{"compound": "(20-1) Bi2AsS2 surface", "space_group": "C2/m", "method": "r2SCAN+D4", "surface energy [J/m2]": 0.29}
{"compound": "AgMg2AlTe4", "space_group": "I-42m", "method": "r²SCAN", "bulk modulus B0 [GPa]": 41}
{"compound": "HgIn", "space_group": "R-3m", "method": "r2SCAN+rVV10", "calculated bandgap energy [eV]": 0.00, "experiment": "band gap = 0 eV (a metal, no gap)"}
{"compound": "BaAl2Si2", "space_group": "Pnma", "system": "(100) surface", "method": "r²SCAN", "vacuum work function [eV]": 2.31}
{"compound": "Y2ZnS4", "space_group": "Pnma", "method": "PBEsol, at the ground state's structure", "predicted Ce³⁺ 5d level position below the host CBM [eV]": 0.42}
{"compound": "Ca2AgInTe4", "space_group": "I-42m", "method": "r2SCAN+rVV10", "net magnetic moment μ [μB per atom]": 0.00}
{"compound": "Zr3NiGa3", "space_group": "C2/m", "system": "face: (2 0 -1), rich: Ga", "method": "r²SCAN", "γ_(20−1) (most stable termination, Ga-rich limit) [J/m2]": 1.46}
{"compound": "Ca3SnTe4", "space_group": "R-3m", "system": "neutral Sn vacancy", "method": "r²SCAN", "total magnetic moment change ΔM upon vacancy formation [μB]": 0.00}
{"compound": "Ga8SnSi7O28", "space_group": "P1", "method": "r²SCAN", "net magnetic moment μ [μB per atom]": 0.00}
{"compound": "TeS4O14", "space_group": "P21/c", "system": "(10-2) surface", "method": "r2SCAN+rVV10", "surface energy [J/m2]": 0.26}
{"compound": "Ni3B", "space_group": "Pnma", "system": "interstitial He", "method": "r²SCAN", "He binding energy (one added atom) [eV]": -4.30, "effective volume of one added helium atom [Å3]": 7.2, "net cell magnetic moment change ΔM for one added He atom [μB]": 0.00}
{"compound": "Cr5N6", "space_group": "P6_3/mcm", "system": "B at an interstitial site", "method": "r²SCAN", "effective volume of one added boron atom [Å3]": 10.7, "net cell magnetic moment change ΔM for one added B atom [μB]": 1.11}
{"compound": "LaIr3Ge2", "space_group": "P6/mmm", "method": "r2SCAN+rVV10", "bulk modulus B0 [GPa]": 200}
{"compound": "Al15RuW8O48", "space_group": "P312", "method": "HSE", "enthalpy of formation [eV per atom]": -2.55}
{"compound": "theta-copper dialuminide", "space_group": "I4/mcm", "method": "r²SCAN", "rms Fermi velocity [10⁵ m/s]": 11.34, "plasma frequency along the a axis [eV]": 8.38, "plasma energy along the b direction [eV]": 8.38, "ħω_p,c [eV]": 8.98}
{"compound": "AgCu2SbSe4", "space_group": "I-42m", "method": "r2SCAN+rVV10", "net magnetic moment μ [μB per atom]": 0.00}
{"compound": "MgCd2Se2S", "space_group": "Cmc21", "method": "r2SCAN+rVV10", "density [g/cc]": 4.61, "energy above the convex hull of competing phases [meV per atom]": 42, "atomization energy per atom [eV per atom]": 3.17}
{"compound": "GdBiSe3", "space_group": "Pnma", "method": "r2SCAN+rVV10", "maximum magnetic moment on an individual atom [μB]": 7.01, "Js [T]": 0.00, "energy advantage of parallel spin alignment over the best alternative arrangement [meV per magnetic atom]": -1}
{"compound": "γ-InSe", "space_group": "R3m", "method": "DD-r2SCANH with spin-orbit coupling", "calculated bandgap energy [eV]": 1.43, "experiment": "band gap = 1.26 eV (300 K, Photoluminescence)"}
{"compound": "NaTiO(AsO4)", "space_group": "P21/c", "system": "(100) surface", "method": "r2SCAN+rVV10", "semilocal EA [eV]": 4.52, "semi-local DFT ionization potential (IP) [eV]": 8.04}
{"compound": "Sc2MgN", "space_group": "P63/mmc", "method": "GGA-PBEsol", "mean atomic volume [Å3/atom]": 17.4}
{"compound": "TlLaP2S6", "space_group": "P2_1/c", "method": "r²SCAN", "bulk modulus B0 [GPa]": 26}
{"compound": "(10-1) RuAuSb6 surface", "space_group": "C2/m", "method": "r2SCAN+rVV10", "surface energy [J/m2]": 0.82}
{"compound": "Sc26HfN27", "space_group": "Fm-3m", "system": "no spin", "method": "r²SCAN", "enthalpy of formation [eV per atom]": -2.19}
{"compound": "DyPaO4", "space_group": "I41/amd", "method": "r²SCAN", "density [g/cc]": 9.86, "energy above the convex hull of competing phases [meV per atom]": -164}
{"compound": "Fe5Si", "space_group": "P-3m1", "method": "r²SCAN", "maximum magnetic moment on an individual atom [μB]": 2.73, "Js [T]": 2.11, "magnitude of the spin polarization at the Fermi level [%]": 48, "energy advantage of parallel spin alignment over the best alternative arrangement [meV per magnetic atom]": 52}
{"compound": "(010) InGaTe3 surface", "space_group": "Cc", "method": "the study of adsorption in HSE06 (starting from r2SCAN+rVV10's structures)", "E_ads of NH3 (HSE06) [eV]": -1.07}
{"compound": "(102) MgCd3Te4 surface", "space_group": "I-42m", "method": "r2SCAN+rVV10", "surface energy [J/m2]": 0.40}
{"compound": "Sr2HfS4", "space_group": "Pbam", "system": "neutral S vacancy, S-rich", "method": "r²SCAN", "defect formation energy [eV]": 4.18}
{"compound": "(010) FePd5 surface", "space_group": "Cmmm", "method": "r²SCAN", "surface energy [J/m2]": 1.64}
{"compound": "zirconium molybdate", "space_group": "P-3m1", "method": "r2SCAN+rVV10", "mean atomic volume [Å3/atom]": 15.3, "experiment": "ZrMo2O8 (C2/c): volume = 13.00 Å³/atom (diffraction)"}
{"compound": "Hf7Zr8OsO32", "space_group": "P1", "method": "r²SCAN", "enthalpy of formation [eV per atom]": -3.55}